Relaxed structures from a DFT study of Ir on Ta's site in Ta3N5 (Cmcm)

They can include metastable forms and reference structures, such as a clean host or a free molecule. Learned potentials proposed many of the starting structures, and made any amorphous part.

A periodic cell (IrN50Ta29, charge -2), relaxed in r2SCAN:
80
Lattice="0 -10.2616 0 0 0 10.2984 -9.6807 -5.1308 0" pbc="T T T"
Ta -3.861 -11.637 0.615
Ta -9.678 -6.458 0.633
Ta -5.806 -6.505 0.622
N -5.789 -12.243 0.744
Ta -7.747 -11.651 0.652
N -3.892 -7.114 0.735
Ta -1.922 -6.527 0.665
N -9.677 -12.171 0.787
N -7.744 -7.108 0.753
N -1.932 -1.964 0.76
N -9.677 -14.899 1.211
N -7.721 -9.779 1.229
N -3.885 -9.786 1.218
N -5.797 -4.653 1.218
N -1.961 -4.646 1.226
Ir -9.68 -13.404 2.578
N -7.679 -12.687 2.574
Ta -3.885 -8.262 2.573
Ta -7.759 -8.239 2.57
N -5.815 -7.531 2.572
N -2.014 -7.538 2.569
Ta -5.812 -3.126 2.572
Ta -1.945 -3.108 2.572
N -0.001 -2.455 2.571
N -3.862 -2.406 2.571
N -7.697 -9.775 3.918
N -3.892 -9.786 3.927
N 0.001 -9.782 3.925
N -5.794 -4.653 3.928
N -1.981 -4.643 3.92
N -5.789 -12.244 4.4
N -7.746 -7.107 4.388
N -3.895 -7.116 4.407
N -0.001 -7.022 4.362
N -1.933 -1.966 4.385
Ta -7.749 -11.65 4.491
Ta -3.866 -11.637 4.532
Ta -5.812 -6.504 4.527
Ta -1.929 -6.519 4.489
Ta 0 -1.33 4.53
Ta 0 -8.897 5.72
Ta -7.748 -8.904 5.755
Ta -3.87 -8.887 5.763
Ta -5.809 -3.758 5.763
Ta -1.931 -3.774 5.757
N -7.743 -13.416 5.895
N -9.678 -8.303 5.914
N -5.809 -8.302 5.922
N -1.931 -8.284 5.895
N -3.866 -3.168 5.918
N -7.758 -10.748 6.367
N -3.857 -10.743 6.377
N -5.82 -5.612 6.377
N -1.926 -5.617 6.365
N -0.001 -0.472 6.39
N -9.676 -12.952 7.72
N -5.807 -12.956 7.721
Ta -7.744 -12.273 7.72
Ta -3.851 -12.28 7.724
N -7.743 -7.829 7.724
N -3.865 -7.828 7.722
Ta -9.669 -7.151 7.724
Ta -5.803 -7.151 7.725
Ta -1.909 -7.142 7.724
N -1.931 -2.696 7.722
N -7.745 -10.751 9.077
N -3.857 -10.742 9.065
N -9.678 -5.608 9.065
N -5.816 -5.613 9.067
N -1.927 -5.618 9.074
N -7.742 -13.417 9.542
N -5.811 -8.303 9.526
N -1.933 -8.281 9.545
N -3.865 -3.169 9.529
N 0.001 -3.172 9.534
Ta -7.754 -8.901 9.687
Ta -3.874 -8.885 9.678
Ta 0 -8.899 9.699
Ta -5.812 -3.757 9.678
Ta -1.932 -3.779 9.686

A periodic cell (IrN50Ta29), relaxed in r2SCAN with forces of up to 0.24 eV/Å left:
80
Lattice="0 -10.2616 0 0 0 10.2984 -9.6807 -5.1308 0" pbc="T T T"
Ta -7.754 -11.646 0.625
Ta -3.87 -11.645 0.63
Ta -9.667 -6.497 0.627
Ta -5.79 -6.518 0.621
Ta -1.904 -6.513 0.622
N -9.672 -12.23 0.77
N -5.817 -12.24 0.784
N -7.735 -7.083 0.772
N -3.849 -7.101 0.793
N -1.932 -1.958 0.771
N -9.646 -14.896 1.222
N -7.738 -9.779 1.22
N -3.871 -9.79 1.228
N -5.801 -4.662 1.226
N -1.935 -4.647 1.223
Ir -0.007 -8.364 2.546
N -7.796 -12.705 2.576
Ta -7.751 -8.262 2.58
Ta -3.865 -8.26 2.579
N -9.678 -7.593 2.574
N -5.792 -7.605 2.575
N -1.865 -7.575 2.577
Ta -5.831 -3.141 2.577
Ta -1.942 -3.126 2.581
N -3.883 -2.449 2.577
N -9.671 -14.914 3.934
N -7.725 -9.78 3.928
N -3.856 -9.79 3.927
N -5.795 -4.662 3.928
N -1.937 -4.649 3.928
N -9.675 -12.227 4.373
N -5.818 -12.241 4.368
N -7.733 -7.097 4.38
N -3.852 -7.106 4.364
N -1.936 -1.969 4.384
Ta -7.762 -11.644 4.526
Ta -3.876 -11.647 4.525
Ta -9.673 -6.494 4.526
Ta -5.793 -6.517 4.533
Ta -1.903 -6.511 4.526
Ta -9.673 -14.023 5.771
Ta -7.734 -8.897 5.763
Ta -3.858 -8.903 5.764
Ta -5.804 -3.769 5.766
Ta -1.929 -3.763 5.764
N -7.736 -13.422 5.915
N -9.669 -8.295 5.913
N -5.791 -8.293 5.911
N -1.925 -8.291 5.917
N -3.869 -3.162 5.91
N -7.748 -10.745 6.374
N -3.875 -10.749 6.375
N -9.673 -5.614 6.374
N -5.801 -5.62 6.374
N -1.923 -5.613 6.373
N -9.67 -12.96 7.73
N -5.798 -12.96 7.726
Ta -7.716 -12.268 7.723
Ta -3.852 -12.281 7.726
N -7.733 -7.828 7.727
N -3.86 -7.827 7.729
Ta -9.663 -7.155 7.72
Ta -5.789 -7.151 7.728
Ta -1.928 -7.135 7.723
N -1.925 -2.697 7.723
N -7.748 -10.742 9.069
N -3.867 -10.748 9.077
N -5.788 -5.619 9.077
N -1.912 -5.611 9.072
N -0.006 -0.48 9.08
N -7.732 -13.422 9.539
N -9.671 -8.285 9.55
N -5.796 -8.294 9.547
N -1.93 -8.292 9.546
N -3.867 -3.161 9.545
Ta -9.676 -14.008 9.62
Ta -7.743 -8.899 9.686
Ta -3.866 -8.903 9.686
Ta -5.802 -3.768 9.686
Ta -1.928 -3.764 9.693

A periodic cell (IrN50Ta29, atomic moments summing to 1.7 μB), relaxed in r2SCAN with forces of up to 0.16 eV/Å left:
80
Lattice="0 -10.2616 0 0 0 10.2984 -9.6807 -5.1308 0" pbc="T T T"
Ta -7.725 -11.635 0.631
Ta -3.865 -11.637 0.617
Ta -9.678 -6.485 0.629
Ta -5.807 -6.505 0.618
Ta -1.947 -6.506 0.637
N -9.679 -12.222 0.839
N -5.803 -12.23 0.759
N -7.744 -7.1 0.759
N -3.877 -7.101 0.759
N -1.934 -1.964 0.761
N -9.677 -14.892 1.234
N -7.734 -9.776 1.224
N -3.882 -9.784 1.218
N -5.802 -4.653 1.218
N -1.954 -4.643 1.224
N -7.723 -12.718 2.57
Ta -3.881 -8.271 2.572
Ir -0.002 -8.273 2.558
Ta -7.749 -8.242 2.573
N -5.81 -7.562 2.572
N -1.96 -7.578 2.569
Ta -5.817 -3.14 2.573
Ta -1.95 -3.11 2.575
N -3.872 -2.427 2.573
N -0.001 -2.428 2.573
N -9.676 -14.898 3.918
N -7.722 -9.778 3.922
N -3.876 -9.784 3.929
N -5.798 -4.653 3.929
N -1.949 -4.645 3.923
N -0.001 -7.099 4.292
N -5.806 -12.232 4.385
N -7.744 -7.104 4.385
N -3.877 -7.102 4.384
N -1.937 -1.967 4.384
Ta -7.733 -11.638 4.512
Ta -3.869 -11.637 4.53
Ta -5.809 -6.505 4.53
Ta -1.946 -6.508 4.509
Ta 0 -1.351 4.518
Ta -7.746 -8.892 5.759
Ta -3.867 -8.893 5.767
Ta 0 -8.896 5.757
Ta -5.812 -3.762 5.768
Ta -1.931 -3.763 5.761
N -7.748 -13.413 5.901
N -9.677 -8.28 5.91
N -5.803 -8.296 5.915
N -1.927 -8.278 5.9
N -3.87 -3.164 5.913
N -7.779 -10.747 6.363
N -3.865 -10.743 6.375
N -5.819 -5.613 6.374
N -1.91 -5.615 6.364
N -0.002 -0.474 6.368
N -9.677 -12.977 7.727
N -5.811 -12.952 7.722
Ta -7.737 -12.27 7.721
Ta -3.855 -12.278 7.723
N -7.743 -7.826 7.724
N -3.861 -7.82 7.724
Ta -9.668 -7.144 7.723
Ta -5.799 -7.148 7.724
Ta -1.92 -7.138 7.723
N -1.929 -2.694 7.722
N -7.763 -10.745 9.075
N -3.858 -10.743 9.069
N -5.812 -5.613 9.069
N -1.905 -5.614 9.075
N 0 -0.47 9.08
N -7.747 -13.412 9.548
N -9.679 -8.277 9.542
N -5.806 -8.296 9.534
N -3.87 -3.165 9.534
N -1.93 -8.279 9.55
Ta -7.75 -8.892 9.683
Ta -3.871 -8.892 9.676
Ta -0.001 -8.885 9.671
Ta -5.812 -3.761 9.675
Ta -1.934 -3.763 9.684

A periodic cell (IrN50Ta29, charge +2), relaxed in r2SCAN with forces of up to 0.33 eV/Å left:
80
Lattice="0 -10.2616 0 0 0 10.2984 -9.6807 -5.1308 0" pbc="T T T"
N -0.001 -7.198 0.545
Ta -3.877 -11.648 0.632
Ta -9.677 -6.756 0.564
Ta -5.795 -6.516 0.63
N -5.789 -12.27 0.722
Ta -7.735 -11.671 0.68
N -3.892 -7.144 0.718
Ta -1.94 -6.537 0.688
N -7.73 -7.124 0.787
N -1.947 -1.986 0.787
N -7.788 -9.803 1.227
N -3.886 -9.795 1.25
N -5.804 -4.661 1.249
N -1.897 -4.665 1.225
N -0.002 -9.842 1.327
N -0.007 -9.397 2.448
N -7.63 -12.503 2.595
Ta -7.727 -8.275 2.582
Ta -3.9 -8.257 2.591
N -5.798 -7.593 2.582
Ir -0.008 -7.428 2.627
N -2.062 -7.347 2.599
Ta -5.799 -3.119 2.591
Ta -1.969 -3.142 2.586
N -3.883 -2.458 2.582
N -0.002 -2.459 2.567
N -7.762 -9.808 3.949
N -3.882 -9.785 3.933
N -5.805 -4.651 3.936
N -1.917 -4.673 3.951
N -7.723 -7.098 4.355
N -1.952 -1.964 4.359
N -5.781 -12.263 4.456
Ta -7.712 -11.675 4.543
Ta -3.868 -11.634 4.546
N -3.9 -7.139 4.46
Ta -1.964 -6.542 4.534
Ta -9.674 -6.788 4.631
Ta -5.801 -6.501 4.551
N -0.001 -7.228 4.676
Ta -7.693 -8.945 5.787
Ta -3.897 -8.906 5.778
N -9.676 -8.279 5.848
Ta -5.787 -3.776 5.779
Ta -1.991 -3.813 5.79
N -5.832 -8.311 5.939
N -3.848 -3.184 5.935
N -7.7 -13.458 5.984
N -1.979 -8.324 5.983
Ta -0.004 -8.714 6.066
N -9.679 -5.552 6.161
N -7.667 -10.755 6.407
N -3.854 -10.762 6.38
N -5.809 -5.631 6.384
N -2.019 -5.622 6.409
N -5.729 -12.942 7.745
Ta -3.8 -12.257 7.742
N -7.805 -7.814 7.72
N -3.94 -7.828 7.744
Ta -5.853 -7.134 7.744
Ta -9.666 -7.024 7.748
N -1.864 -2.679 7.716
Ta -7.577 -12.261 7.765
N -0.002 -7.755 7.776
Ta -2.083 -7.126 7.763
N -7.648 -10.765 9.086
N -3.851 -10.763 9.094
N -9.672 -5.619 9.149
N -5.813 -5.632 9.094
N -2.033 -5.633 9.086
N -7.713 -13.476 9.51
N -9.679 -8.294 9.538
N -5.839 -8.317 9.534
N -1.966 -8.343 9.514
N -3.842 -3.188 9.535
Ta -0.005 -8.791 9.553
Ta -7.722 -8.946 9.68
Ta -3.905 -8.908 9.709
Ta -5.783 -3.779 9.71
Ta -1.969 -3.815 9.68

A periodic cell (IrN50Ta29, charge +2, atomic moments summing to 1.6 μB), relaxed in r2SCAN with forces of up to 0.29 eV/Å left:
80
Lattice="0 -10.2616 0 0 0 10.2984 -9.6807 -5.1308 0" pbc="T T T"
Ta -7.742 -11.629 0.618
Ta -3.878 -11.643 0.625
Ta -9.669 -6.528 0.613
Ta -5.792 -6.507 0.606
Ta -1.926 -6.485 0.599
N -5.827 -12.232 0.789
N -7.737 -7.079 0.773
N -3.849 -7.092 0.811
N -0.001 -7.109 0.813
N -1.937 -1.96 0.766
N -7.755 -9.77 1.215
N -3.891 -9.789 1.22
N -5.804 -4.66 1.221
N -1.926 -4.639 1.219
N -9.666 -14.879 1.256
Ir -0.032 -8.339 2.55
N -7.816 -12.73 2.569
Ta -7.763 -8.265 2.574
Ta -3.924 -8.272 2.571
N -5.812 -7.626 2.576
N -1.852 -7.61 2.568
Ta -5.816 -3.155 2.572
Ta -1.949 -3.123 2.577
N -3.885 -2.463 2.575
N -0.004 -2.422 2.572
N -9.679 -14.88 3.894
N -7.758 -9.773 3.934
N -3.867 -9.788 3.928
N -5.795 -4.658 3.928
N -1.913 -4.644 3.929
N -3.85 -7.092 4.335
N -0.003 -7.124 4.316
N -5.831 -12.23 4.353
N -7.74 -7.078 4.374
N -1.939 -1.966 4.383
Ta -7.749 -11.634 4.528
Ta -3.88 -11.641 4.522
Ta -9.671 -6.512 4.521
Ta -5.797 -6.506 4.542
Ta -1.928 -6.493 4.546
Ta -9.678 -14.002 5.805
Ta -7.741 -8.887 5.768
Ta -3.868 -8.908 5.762
Ta -5.808 -3.763 5.763
Ta -1.935 -3.739 5.76
N -7.747 -13.407 5.9
N -9.673 -8.261 5.901
N -5.795 -8.286 5.905
N -1.927 -8.28 5.902
N -3.876 -3.155 5.907
N -7.762 -10.74 6.37
N -3.882 -10.746 6.372
N -9.676 -5.598 6.351
N -5.805 -5.613 6.372
N -1.922 -5.607 6.37
N -9.677 -12.985 7.727
N -5.81 -12.956 7.724
Ta -7.714 -12.261 7.72
Ta -3.861 -12.273 7.723
N -7.742 -7.819 7.725
N -3.86 -7.819 7.724
Ta -9.665 -7.129 7.719
Ta -5.793 -7.142 7.723
Ta -1.951 -7.13 7.72
N -1.925 -2.691 7.723
N -7.762 -10.739 9.067
N -3.865 -10.745 9.075
N -5.795 -5.614 9.075
N -1.915 -5.606 9.069
N -0.005 -0.462 9.094
N -5.799 -8.288 9.543
N -3.875 -3.156 9.541
N -7.745 -13.407 9.552
Ta -0.001 -8.856 9.614
N -9.674 -8.255 9.553
N -1.931 -8.28 9.553
Ta -7.742 -8.891 9.674
Ta -3.872 -8.904 9.683
Ta -5.808 -3.761 9.681
Ta -1.939 -3.742 9.684

A periodic cell (IrN50Ta29, charge +4), relaxed in r2SCAN with forces of up to 0.21 eV/Å left:
80
Lattice="0 -10.2616 0 0 0 10.2984 -9.6807 -5.1308 0" pbc="T T T"
Ta -9.659 -6.728 0.515
Ta -1.905 -6.44 0.474
Ta -3.904 -11.663 0.611
Ta -7.724 -11.62 0.64
Ta -5.774 -6.474 0.616
N -5.823 -12.235 0.75
N -0.012 -7.284 0.771
N -7.704 -7.017 0.792
N -1.966 -2.011 0.755
N -3.742 -7.086 0.949
N -7.798 -9.754 1.212
N -4.069 -9.816 1.179
N -1.833 -4.665 1.226
N -5.809 -4.633 1.228
N -1.122 -9.691 1.861
N -1.856 -8.923 2.349
Ir -9.515 -13.349 2.58
N -7.705 -12.533 2.579
Ta -7.808 -8.26 2.599
Ta -4.122 -8.336 2.558
N -5.885 -7.633 2.581
Ta -5.804 -3.114 2.589
Ta -1.948 -3.122 2.592
N -3.876 -2.446 2.585
N -0.013 -2.353 2.577
N -7.766 -9.751 3.941
N -3.922 -9.803 3.943
N -5.805 -4.63 3.926
N -1.872 -4.625 3.943
N -9.44 -14.884 3.963
N -3.756 -7.081 4.194
N -0.033 -7.119 4.303
N -5.805 -12.215 4.407
N -7.704 -7.07 4.398
N -1.911 -1.959 4.394
Ta -3.865 -11.651 4.535
Ta -7.717 -11.602 4.541
Ta -9.627 -6.466 4.519
Ta -5.768 -6.475 4.543
Ta -1.921 -6.429 4.669
Ta -9.633 -14.001 5.731
Ta -3.847 -8.918 5.752
Ta -7.699 -8.849 5.768
Ta -5.791 -3.73 5.764
Ta -1.902 -3.666 5.757
N -7.724 -13.375 5.92
N -5.763 -8.256 5.885
N -1.917 -8.268 5.925
N -9.64 -8.21 5.94
N -3.842 -3.136 5.914
N -7.744 -10.7 6.375
N -3.833 -10.73 6.383
N -5.749 -5.596 6.361
N -1.947 -5.567 6.393
N -0.014 -0.426 6.428
N -9.658 -12.904 7.709
N -5.773 -12.923 7.718
Ta -3.831 -12.253 7.711
Ta -7.646 -12.208 7.703
N -7.719 -7.779 7.746
N -3.882 -7.827 7.717
Ta -2.008 -7.152 7.696
Ta -9.632 -7.077 7.677
Ta -5.775 -7.104 7.719
N -1.883 -2.692 7.757
N -1.976 -5.585 9.047
N -7.683 -10.709 9.069
N -3.808 -10.747 9.06
N -5.743 -5.604 9.09
N -9.662 -5.505 9.288
Ta -9.659 -13.845 9.421
N -7.717 -13.387 9.526
N -1.953 -8.276 9.492
N -3.873 -3.157 9.531
N -5.767 -8.253 9.57
N -9.645 -8.226 9.592
Ta -7.66 -8.889 9.673
Ta -3.867 -8.931 9.67
Ta -5.813 -3.744 9.682
Ta -1.981 -3.698 9.682

A periodic cell (IrN50Ta29, charge +4, atomic moments summing to 1.6 μB), relaxed in r2SCAN with forces of up to 0.19 eV/Å left:
80
Lattice="0 -10.2616 0 0 0 10.2984 -9.6807 -5.1308 0" pbc="T T T"
Ta -9.669 -6.679 0.529
Ta -1.906 -6.414 0.478
Ta -3.921 -11.658 0.613
Ta -7.76 -11.615 0.63
Ta -5.773 -6.481 0.612
N -5.845 -12.234 0.771
N -0.044 -7.229 0.785
N -7.709 -7.014 0.801
N -1.977 -2.003 0.752
N -3.741 -7.087 0.955
N -7.81 -9.755 1.219
N -4.074 -9.815 1.176
N -5.782 -4.643 1.229
N -1.857 -4.642 1.236
N -0.961 -9.801 1.666
N -1.73 -9.108 2.234
Ir -9.405 -13.532 2.515
N -7.7 -12.639 2.593
Ta -7.807 -8.258 2.597
Ta -4.099 -8.329 2.557
N -5.87 -7.666 2.576
Ta -5.77 -3.143 2.59
Ta -1.948 -3.109 2.597
N -3.871 -2.432 2.587
N -0.016 -2.334 2.588
N -3.892 -9.798 3.946
N -7.782 -9.749 3.948
N -5.786 -4.646 3.937
N -9.392 -14.887 3.983
N -1.888 -4.602 3.953
N -3.744 -7.081 4.19
N -0.05 -7.077 4.281
N -5.828 -12.215 4.392
N -7.699 -7.074 4.392
N -1.92 -1.941 4.407
Ta -3.882 -11.641 4.538
Ta -9.628 -6.487 4.535
Ta -5.755 -6.492 4.549
Ta -7.76 -11.602 4.552
Ta -1.899 -6.41 4.669
Ta -9.657 -13.991 5.746
Ta -3.846 -8.916 5.753
Ta -7.702 -8.846 5.772
Ta -5.803 -3.722 5.76
Ta -1.911 -3.653 5.77
N -7.743 -13.365 5.925
N -5.763 -8.257 5.888
N -1.921 -8.255 5.937
N -9.639 -8.193 5.941
N -3.857 -3.132 5.92
N -7.739 -10.698 6.384
N -3.865 -10.725 6.387
N -5.758 -5.592 6.36
N -1.927 -5.55 6.405
N -0.03 -0.414 6.426
N -9.664 -12.896 7.725
N -5.789 -12.929 7.725
Ta -7.657 -12.211 7.708
Ta -3.847 -12.249 7.717
N -3.885 -7.813 7.72
Ta -9.637 -7.053 7.697
Ta -5.781 -7.1 7.719
Ta -2.011 -7.131 7.704
N -7.727 -7.778 7.753
N -1.89 -2.668 7.759
N -7.715 -10.707 9.089
N -3.821 -10.741 9.06
N -5.756 -5.605 9.088
N -1.972 -5.562 9.052
N -9.651 -5.496 9.266
Ta -9.674 -13.822 9.447
N -7.726 -13.38 9.54
N -1.964 -8.263 9.493
N -3.886 -3.149 9.531
N -5.775 -8.251 9.572
N -9.654 -8.199 9.604
Ta -7.677 -8.869 9.682
Ta -3.869 -8.926 9.67
Ta -5.821 -3.746 9.687
Ta -1.982 -3.674 9.689

A periodic cell (IrN50Ta29, charge -4), relaxed in r2SCAN with forces of up to 0.42 eV/Å left:
80
Lattice="0 -10.2616 0 0 0 10.2984 -9.6807 -5.1308 0" pbc="T T T"
N -9.679 -12.168 0.474
Ta -3.871 -11.624 0.613
Ta -9.677 -6.486 0.612
Ta -5.8 -6.494 0.614
N -5.789 -12.252 0.726
Ta -7.774 -11.625 0.675
N -3.89 -7.119 0.72
Ta -1.899 -6.494 0.686
N -7.733 -7.098 0.76
N -1.947 -1.962 0.765
N -0.004 -9.825 1.138
N -7.685 -9.759 1.226
N -3.89 -9.773 1.235
N -5.799 -4.641 1.234
N -2.012 -4.626 1.225
Ta -5.833 -13.322 2.571
N -7.69 -12.594 2.573
Ta -7.746 -8.223 2.574
Ta -3.86 -8.2 2.573
N -5.8 -7.537 2.574
N -1.997 -7.462 2.575
Ir -0.004 -7.151 2.572
Ta -1.946 -3.087 2.574
N -0.001 -2.499 2.577
N -3.882 -2.404 2.573
N -7.684 -9.76 3.923
N -3.893 -9.773 3.915
N -5.804 -4.642 3.916
N -2.006 -4.627 3.928
N -0.005 -9.828 4.008
N -5.79 -12.253 4.42
N -7.735 -7.099 4.387
N -3.893 -7.12 4.425
N -1.948 -1.963 4.382
Ta -7.777 -11.627 4.472
Ta -3.874 -11.624 4.539
Ta -5.803 -6.494 4.538
Ta -1.902 -6.496 4.464
Ta 0 -1.352 4.545
N 0 -7.047 4.666
Ta -0.006 -8.963 5.701
Ta -7.743 -8.92 5.774
Ta -3.87 -8.882 5.763
Ta -5.823 -3.754 5.758
Ta -1.951 -3.796 5.775
N -7.733 -13.463 5.933
N -5.811 -8.285 5.919
N -1.951 -8.331 5.933
N -3.871 -3.156 5.92
N 0 -3.231 5.907
N -7.691 -10.749 6.377
N -3.878 -10.745 6.377
N -9.68 -5.675 6.43
N -5.793 -5.615 6.377
N -1.99 -5.618 6.38
N -5.794 -12.971 7.724
N -9.678 -12.887 7.72
Ta -7.753 -12.291 7.724
Ta -3.865 -12.293 7.725
N -7.734 -7.856 7.726
N -3.888 -7.85 7.726
Ta -9.673 -7.198 7.725
Ta -5.793 -7.162 7.726
Ta -1.896 -7.163 7.724
N -1.945 -2.719 7.724
N -9.674 -5.676 9.03
N -7.682 -10.748 9.066
N -3.878 -10.745 9.069
N -5.796 -5.614 9.069
N -1.99 -5.618 9.066
N -7.733 -13.461 9.516
N -5.812 -8.286 9.533
N -1.951 -8.33 9.517
N -3.871 -3.156 9.53
N -0.002 -3.234 9.545
Ta -0.009 -8.955 9.743
Ta -7.746 -8.918 9.672
Ta -3.873 -8.882 9.681
Ta -5.824 -3.753 9.685
Ta -1.952 -3.795 9.673

A periodic cell (IrN50Ta29, charge -3, atomic moments summing to 0.9 μB), relaxed in r2SCAN with forces of up to 0.34 eV/Å left:
80
Lattice="0 -10.2616 0 0 0 10.2984 -9.6807 -5.1308 0" pbc="T T T"
N -9.678 -12.116 0.553
Ta -3.861 -11.625 0.608
Ta -9.678 -6.487 0.62
Ta -5.81 -6.495 0.61
N -5.777 -12.258 0.717
Ta -7.728 -11.625 0.655
N -3.903 -7.123 0.71
Ta -1.943 -6.496 0.669
N -7.737 -7.105 0.76
N -1.944 -1.968 0.766
N -9.678 -14.955 1.148
N -7.686 -9.767 1.226
N -3.89 -9.775 1.232
N -5.801 -4.643 1.231
N -2.013 -4.634 1.224
Ta -5.819 -13.341 2.571
N -7.657 -12.566 2.573
Ta -7.747 -8.23 2.573
Ta -3.88 -8.22 2.573
N -5.803 -7.541 2.574
N -2.034 -7.435 2.576
Ir -0.009 -7.233 2.572
Ta -1.949 -3.094 2.573
N -0.002 -2.496 2.576
N -3.882 -2.404 2.573
N -7.68 -9.768 3.923
N -3.893 -9.775 3.918
N -5.805 -4.644 3.919
N -2.013 -4.635 3.927
N 0 -9.829 4.002
N -5.778 -12.259 4.43
N -7.738 -7.107 4.386
N -3.906 -7.125 4.436
N -1.945 -1.97 4.382
Ta -7.73 -11.626 4.492
Ta -3.864 -11.624 4.542
Ta -5.813 -6.494 4.542
Ta -1.948 -6.497 4.483
Ta 0 -1.356 4.536
N 0 -6.992 4.588
Ta -0.003 -8.972 5.698
Ta -7.743 -8.913 5.774
Ta -3.869 -8.885 5.771
Ta -5.82 -3.757 5.766
Ta -1.95 -3.79 5.776
N -7.741 -13.45 5.918
N -5.812 -8.292 5.924
N -1.94 -8.319 5.918
N -3.869 -3.162 5.923
N 0 -3.219 5.909
N -7.686 -10.747 6.377
N -3.87 -10.747 6.378
N -5.804 -5.617 6.378
N -1.992 -5.618 6.38
N -0.001 -0.527 6.427
N -5.8 -12.976 7.724
N -9.677 -12.889 7.721
Ta -7.757 -12.292 7.724
Ta -3.864 -12.296 7.725
N -7.737 -7.851 7.725
N -3.879 -7.851 7.725
Ta -9.673 -7.191 7.725
Ta -5.794 -7.167 7.726
Ta -1.891 -7.163 7.725
N -1.943 -2.717 7.724
N 0 -0.528 9.03
N -7.678 -10.747 9.066
N -3.87 -10.747 9.068
N -5.806 -5.617 9.068
N -1.991 -5.618 9.066
N -7.741 -13.449 9.53
N -5.813 -8.293 9.527
N -1.94 -8.318 9.532
N -3.869 -3.162 9.527
N -0.002 -3.22 9.542
Ta -0.005 -8.967 9.748
Ta -7.746 -8.912 9.67
Ta -3.872 -8.883 9.673
Ta -5.822 -3.756 9.678
Ta -1.951 -3.79 9.671

A periodic cell (IrN50Ta29, charge -1, atomic moments summing to 0.9 μB), relaxed in r2SCAN with forces of up to 0.16 eV/Å left:
80
Lattice="0 -10.2616 0 0 0 10.2984 -9.6807 -5.1308 0" pbc="T T T"
Ta -7.75 -11.648 0.633
Ta -3.867 -11.641 0.617
Ta -9.675 -6.47 0.62
Ta -5.801 -6.51 0.618
Ta -1.917 -6.52 0.637
N -9.677 -12.203 0.775
N -5.803 -12.239 0.754
N -7.742 -7.1 0.754
N -3.875 -7.108 0.752
N -1.933 -1.964 0.756
N -9.672 -14.898 1.205
N -7.731 -9.779 1.22
N -3.878 -9.787 1.216
N -5.801 -4.656 1.215
N -1.95 -4.648 1.219
N -7.73 -12.711 2.565
Ta -3.872 -8.262 2.568
Ir -0.005 -8.314 2.563
Ta -7.755 -8.247 2.568
N -5.806 -7.558 2.567
N -1.952 -7.573 2.567
Ta -5.825 -3.13 2.568
Ta -1.944 -3.116 2.568
N 0 -2.456 2.57
N -3.871 -2.421 2.567
N -9.676 -14.905 3.932
N -7.709 -9.779 3.916
N -3.877 -9.787 3.921
N -5.798 -4.656 3.92
N -1.963 -4.647 3.917
N -9.679 -12.192 4.355
N -5.803 -12.242 4.38
N -7.742 -7.103 4.38
N -3.877 -7.11 4.382
N -1.935 -1.967 4.378
Ta -7.755 -11.647 4.505
Ta -3.872 -11.641 4.521
Ta -9.678 -6.476 4.516
Ta -5.803 -6.508 4.521
Ta -1.919 -6.517 4.5
Ta -7.743 -8.898 5.75
Ta -9.679 -14.026 5.754
Ta -3.868 -8.894 5.757
Ta -5.808 -3.763 5.758
Ta -1.932 -3.769 5.752
N -7.741 -13.419 5.901
N -9.676 -8.297 5.906
N -5.803 -8.298 5.91
N -1.93 -8.285 5.9
N -3.868 -3.165 5.908
N -7.761 -10.747 6.36
N -3.866 -10.745 6.369
N -5.812 -5.615 6.368
N -1.921 -5.616 6.362
N -0.001 -0.479 6.375
N -9.675 -12.959 7.721
N -5.804 -12.956 7.717
Ta -7.731 -12.271 7.717
Ta -3.852 -12.278 7.718
N -7.74 -7.827 7.718
N -3.865 -7.825 7.718
Ta -9.667 -7.155 7.716
Ta -5.799 -7.15 7.72
Ta -1.922 -7.139 7.718
N -1.931 -2.696 7.716
N -7.75 -10.748 9.068
N -3.862 -10.744 9.064
N -9.679 -5.61 9.063
N -5.807 -5.615 9.065
N -1.922 -5.616 9.069
N -7.739 -13.419 9.533
N -9.678 -8.295 9.531
N -5.806 -8.299 9.529
N -1.934 -8.286 9.536
N -3.867 -3.166 9.53
Ta -7.751 -8.9 9.683
Ta -3.873 -8.892 9.675
Ta 0 -8.888 9.661
Ta -5.808 -3.762 9.674
Ta -1.931 -3.77 9.684
